Computed values

* HfZr₂Pt₄Bi₄ (#5): PBEsol average volume per atom 24.1 Å^3/atom
* Pd9NiAg2 (P4/mmm), -1% biaxial strain in the (001) plane: PBEsol average volume per atom 14.5 Å^3/atom
* Ru₂Ni₃Al₃Si₂ (#38): HSE06 average volume per atom 11.9 Å^3/atom
* NiSiP₂ (#115), -1% biaxial strain in the (001) plane: r2SCAN average volume per atom 16.5 Å^3/atom
* Sn₂Ta₂O₇ (#12), +2% biaxial strain in the (001) plane: PBEsol average volume per atom 14.0 Å^3/atom [experiment: unstrained Sn2Ta2O7 (Fd-3m): volume 13.04 Å³/atom (diffraction)]
* Nb₈Pt (#69): r2SCAN average volume per atom 17.6 Å^3/atom
* Cr₂MoVN₄ (#187), P-6m2 order with 9% unlike pairs: PET-OMat-S (machine-learned potential) average volume per atom 8.8 Å^3/atom
* ordered Mg₀.₂₅Hg₀.₇₅S (#160): HSE06 average volume per atom 25.2 Å^3/atom
* PtCuPTe₂ (#36): r2SCAN average volume per atom 21.6 Å^3/atom
* TiCo (#62): BEEF-vdW average volume per atom 13.4 Å^3/atom
* TeO2Br2 (P4/mmm): r2SCAN average volume per atom 24.1 Å^3/atom
* Co₃Zn₂B₂ (#65): HSE06 (remark: doubtful: the cell isn't fully relaxed) average volume per atom 10.3 Å^3/atom